Calculated properties

| formula | symmetry | case | observed | theory | result |
|---|---|---|---|---|---|
| LaMo₄O₁₂ | Im3̄m, cubic | spin polarization neglected | - | r2SCAN | heat of formation -2.38 eV per atom |
| KMnAsO4 | R-3 | - | - | r2SCAN | net magnetization 0.00 Bohr magnetons per atom |
| CsPtUNSe | P4/nmm | - | - | PBE | volume per atom 24.1 Å3/atom |
| BiF₆PbTl | Imm2, orthorhombic | - | - | r2SCAN | ρ_calc 7.72 g/cm3; decomposition energy (negative if stable) 37 meV/atom; cohesion energy 3.80 eV per atom |
| FeCl3 | R-3c | - | FeCl3 (R-3): volume 23.12 Å³/atom (diffraction) | r²SCANh | volume per atom 21.5 Å3/atom |
| LuPtTh | Fmmm, orthorhombic | - | - | r2SCAN | volume per atom 25.5 Å3/atom |
| CoCrO4 | I-4 | - | - | PBE | maximum on-site magnetic moment 2.29 Bohr magnetons; saturation magnetic polarisation J_s 0.27 T; magnitude of the spin polarisation of the Fermi-level density of states 100 %; energy of the lowest non-ferromagnetic order relative to the ferromagnetic state 8.7 meV per magnetic atom |
| lanthanum yttrium oxide | P2₁/m, monoclinic | - | - | HSE06 | calculated E_gap 5.44 eV |
| K₂PtSb₂ | Cmmm, orthorhombic | - | - | r2SCAN | ρ_calc 5.35 g/cm3; decomposition energy (negative if stable) 39 meV/atom; cohesion energy 3.05 eV per atom; density of states at the Fermi level 0.60 per eV per atom |
| AgI₅Li₄ | I4̄, tetragonal | - | - | PBE | net magnetization 0.00 Bohr magnetons per atom |
| LiSrAlF6 | P-31c | - | - | r²SCAN+rVV10 | volume per atom 12.5 Å3/atom |
| Bi₂Ca₂S₃Se₂ | R3̄m, rhombohedral | - | - | HSE06 | calculated E_gap 1.85 eV |
| As₃EuRh₄ | P4/mmm, tetragonal | - | - | r2SCAN | ρ_calc 9.31 g/cm3; decomposition energy (negative if stable) 6 meV/atom; cohesion energy 4.84 eV per atom; density of states at the Fermi level 0.44 per eV per atom |
| HSn₃Zr₅ | P6₃/mcm, hexagonal | - | - | r2SCAN | maximum on-site magnetic moment 0.12 Bohr magnetons; saturation magnetic polarisation J_s 0.05 T; magnitude of the spin polarisation of the Fermi-level density of states 19 %; energy of the lowest non-ferromagnetic order relative to the ferromagnetic state 6 meV per magnetic atom |
| TlRhSn2S6 | C2/m | - | - | r²SCAN+rVV10 | ρ_calc 4.78 g/cm3; decomposition energy (negative if stable) -36 meV/atom; cohesion energy 3.95 eV per atom |
| FeMn₂NiO₆ | R3, rhombohedral | - | - | r2SCAN | volume per atom 9.6 Å3/atom |